D022 vanadium trialuminide was studied in r2SCAN meta-GGA, where its incompressibility equals 133 GPa.

Mn2RuC6N6 (space group P-31m, No. 162) was studied in r2SCAN meta-GGA, where its highest spin moment of any atom equals 4.487 μB.

Li2TeF6 (space group P312, No. 149) was studied in r2SCAN+D3(BJ), where its computed bandgap equals 3.8 eV.

Ta2Rh3 (space group I4/mmm) was studied in DFT (PBEsol), where its DOS within ~0.2 eV of EF equals 0.645 states/eV per atom.

Within SCAN, antiperovskite FeCo3N (+1.2% [110] uniaxial strain) is found to have a magnetic moment per atom of 1.6 Bohr magnetons per atom.

Within PET-OMat-S (machine-learned potential), MgZn4S2Se3 (space group R3m, No. 160) is found to have a formation enthalpy of -0.9 eV/atom.

BaSr2Ca3 (space group P4/mmm) was studied in DFT (PBEsol), where its DOS within ~0.2 eV of EF equals 1.451 states/eV per atom.

Within HSE06 hybrid DFT, cobalt disilicide (space group C2/m, No. 12) (remark: doubtful: it includes the strain energy of another functional's geometry) is found to have a relative energy vs. the I4/mcm polymorph of -4.37 meV per atom.

Ba6MgLi (space group I4/mmm, No. 139) was studied in DFT (PBEsol), where its incompressibility equals 10 GPa.

LaZn2Si2N (space group Cmmm, No. 65) (same cell size and shape as LaMn2Si2N) was studied in HSE06 hybrid DFT, where its computed bandgap equals 0.0 eV.

Cr4Fe (space group I4/m) was studied in MACE-MPA-0 (machine-learned potential), where its elastic constant C44 equals 103.1 GPa, its ν_VRH equals 0.255, its longitudinal wave velocity of the polycrystalline aggregate equals 6.690 km/s, its transverse acoustic velocity vT in polycrystalline form equals 3.837 km/s and its Debye temperature from elastic constants equals 559.0 K.

Within WC, FeCo2Ga (space group Fm-3m) (at 1.5 GPa) is found to have a magnetic moment per atom of 1.2 Bohr magnetons per atom. Experimentally, FeCo2Ga (Fm-3m) at ambient pressure has a saturation moment per atom of 1.3 μB (low temperature compared to Tc, SQUID magnetometry).

Within DFT-LDA, HfTi2Ta2N5 (space group R-3m, No. 166) (remark: doubtful: it includes the strain energy of another functional's geometry) is found to have a formation enthalpy of -1.8 eV/atom.

Within HSE06 hybrid DFT, RhC6N6H3 (space group P-31m, No. 162) (biaxially strained by +1.2% in the (0001) plane) is found to have a computed bandgap of 7.1 eV.

Within DFT (PBEsol), hexagonal potassium bismuthide (space group P6_3/mmc, No. 194) (pressure: 2 GPa) is found to have a relative change in volume ΔV/V0 of -12.20 %.

Sc5SiTe4 (space group I4/m, No. 87) (biaxially strained by +4.5% in the (001) plane) was studied in DFT-LDA, where its DOS within ~0.2 eV of EF equals 0.651 states/eV per atom.

Within r2SCAN meta-GGA, TiIr7 (space group Fm-3m) is found to have a mean atomic volume of 14 Å3/atom.

Within DFT-LDA, PdS2Br6 (space group P-1) (at 4 GPa) is found to have a computed direct gap Eg,dir of 0.785 eV.

Within r2SCAN0, CuNbO3 (space group R-3) is found to have a computed bandgap of 3.2 eV. In the lab, CuNbO3 (C2/m) shows an optical gap of 2.0 eV (at an unstated temperature).

Ru8GaGe2 (space group Immm, No. 71) was studied in PET-OMat-S (machine-learned potential), where its formation enthalpy equals 0.1 eV/atom.

TaRuCoAl9 (space group R3, No. 146) was studied in PET-OMat-S (machine-learned potential), where its elastic constant C44 equals 78.39 GPa, its ν_VRH equals 0.294, its longitudinal wave velocity of the polycrystalline aggregate equals 6.010 km/s, its transverse acoustic velocity vT in polycrystalline form equals 3.247 km/s and its Debye temperature from elastic constants equals 436.2 K.

Ba2AuP (space group R3m) was studied in DFT (PBEsol) (remark: doubtful), where its hole effective mass (harmonic mean over directions) equals 1.910 m₀.

Within MS1, Zr2BC (space group Cmcm, No. 63) (same cell size and shape as Zr2BN) is found to have a computed bandgap of 0.0 eV.

Within rSCAN, Ta2Cr3C2N3 (space group P3m1, No. 156) (biaxially strained by -2.25% in the (0001) plane) is found to have a DOS within ~0.2 eV of EF of 0.228 states/eV per atom.

A sheet of OsReO6 (+1.6% biaxial strain in its plane) was studied in DFT (PBEsol), where its DOS within ~0.2 eV of EF equals 0.421 states/eV per atom, its electron spin polarization in an energy window around EF equals 10.60 %, its highest spin moment of any atom equals 0.548 μB and its mean normal membrane stress (tension positive) equals 5.297 N/m.

Within r2SCAN meta-GGA, Co3Ge2S2 (space group R-3m, No. 166) (shear strain of +4.5% between the [0001] and [1-100] directions) is found to have a DOS within ~0.2 eV of EF of 0.311 states/eV per atom, an electron spin polarization in an energy window around EF of 87.96 % and a highest spin moment of any atom of 0.473 μB.

Within r2SCAN meta-GGA, RhCo3Ni2Ga6 (space group I4/mmm) (+3% biaxial strain in the (110) plane, other dimensions held) is found to have a DOS within ~0.4 eV of EF of 0.366 states/eV per atom, an electron spin polarization in an energy window around EF of 2.28 %, a highest spin moment of any atom of 1.281 μB, a strain energy of 23.29 meV per atom and an avg. in-plane stress (+ = tension) of 9.512 GPa.

Within r2SCAN meta-GGA, Ta4Co3Ni (space group Amm2) is found to have a mean atomic volume of 14 Å3/atom.

Within HSE06 hybrid DFT, K2NiF4-type barium orthostannate (+2% [110] uniaxial strain) is found to have an avg. transverse strain εT of -0.435 %.

RbKNaP (space group P63mc) was studied in vdW-DF2 (remark: doubtful: the gap is so narrow that the bands may be inverted), where its CBM effective mass equals 0.11 m₀.

CoPt2Al2 (space group Imm2, No. 44) was studied in EAM (force field), where its incompressibility equals 173 GPa.

Within DFT-LDA, La5RuSe4 (space group I4/m, No. 87) is found to have a DOS within ~0.2 eV of EF of 0.911 states/eV per atom.